We ran HSE06+D3 on MnW7S16 [P-6m2] and found that its total magnetic moment per atom is 0.0 Bohr magnetons per atom.
When the (111) face of rock-salt indium monoselenide [No. 225] is calculated with RPBE, the surface energy is 0.0 J m-2.
We ran DFT-r2SCAN on the (111) face of alpha-thorium and found that its surface energy is 1.1 J m-2.
When Cr on Ti's site in HfTi3O8 [P2/c] is calculated with the study of a defect in HSE06 (with r²SCAN's lattice and size correction), the donor level below the CBM (HSE06) is 3.28 eV, the acceptor transition level of the defect above the valence band maximum (HSE06) is 1.69 eV and the distance of the deepest charge transition level from the closer band edge, calculated with HSE06 is 1.69 eV.
When Co20Ti3B6 [No. 225] is calculated with DFT-r2SCAN, the B0 is 238 GPa.
We ran r²SCAN+rVV10 on Ru2BaSb2 [No. 139] and found that its theoretical density is 8.04 g/cm³, its E_compound − E_competing phases is 58 meV/atom, its energy of cohesion is 4.76 eV atom⁻¹ and its DOS at the Fermi level is 0.32 per eV per atom.
We ran DFT-r2SCAN on the (100) surface of Ag24Sb7PS32 [Cm] and found that its surface energy is 0.2 J m-2.
When Ta4GaTe4Se4 [No. 216] is calculated with DFT-r2SCAN (remark: the magnetic order is undecided), the total magnetic moment per atom is 0.1 Bohr magnetons per atom.
When Sc2CF2 [No. 164] is calculated with r²SCAN+rVV10, the modulus of rigidity is 64 GPa and the Young modulus is 155 GPa.
When TiSe2O6 [No. 147] (spin polarization neglected) is calculated with DFT-r2SCAN, the theoretical density is 3.76 g/cm³ and the energy of cohesion is 4.55 eV atom⁻¹.
When BiAg3Te3 [No. 148] is calculated with r²SCAN+rVV10, the modulus of rigidity is 15 GPa and the Young modulus is 40 GPa.
When Ga6Fe6Sm [No. 71] is calculated with DFT-r2SCAN (remark: 4f moments left out), the total magnetic moment per atom is 1.0 Bohr magnetons per atom.
We ran DFT-r2SCAN on the (114) face of Co4Mn3Si [No. 139] and found that its electron work function is 4.5 eV.
We ran r²SCAN+rVV10 on Sn2CuSb3 [No. 9] and found that its modulus of rigidity is 24 GPa and its Young modulus is 63 GPa.
We ran DFT-r2SCAN on the (101) face of Ga5Rh3Ca2 [No. 72] and found that its surface energy is 1.1 J m-2.
We ran r²SCAN+rVV10 on BeK2GeTe4 [No. 121] and found that its modulus of rigidity is 15 GPa and its Young modulus is 38 GPa.
We ran r²SCAN, against HSE06's band edges on the point defect Ni(i) in chalcopyrite SnBeP2 and found that its donor depth below Ec is 1.38 eV and its depth of the defect's deepest level from the nearer band edge is 0.26 eV.
We ran DFT-r2SCAN on the (110) face of In3Rh4Nd2 [No. 64] and found that its surface energy is 1.3 J m-2.
When the (10-14) surface of CaPbTe2 [R-3m] is calculated with DFT-r2SCAN, the adsorption energy of intact H2 (r²SCAN) is -0.10 eV.
We ran r²SCAN+rVV10 on PdMg7Cu16Ge8Te32 [No. 121] and found that its theoretical density is 5.56 g/cm³, its E_compound − E_competing phases is 44 meV/atom, its energy of cohesion is 3.34 eV atom⁻¹ and its DOS at the Fermi level is 0.18 per eV per atom.
We ran DFT-r2SCAN on Nb15Yb [No. 221] (spin polarization neglected) and found that its heat of formation is 0.1 eV atom⁻¹.
When the (111) face of cubic lithium bismuthide is calculated with r²SCAN+rVV10 (remark: may be polar), the surface energy is 0.8 J m-2.
When magnesium aluminate spinel [No. 227] is calculated with r²SCAN+rVV10, averaged at 300 K, the mean hole effective mass mh* is 3.76 m_0.
As measured, SrO (Fm-3m) has a band gap of 5.7 eV. We ran DFT-HSE06 on SrO [Pm-3m] and found that its theoretical electronic band gap is 4.3 eV.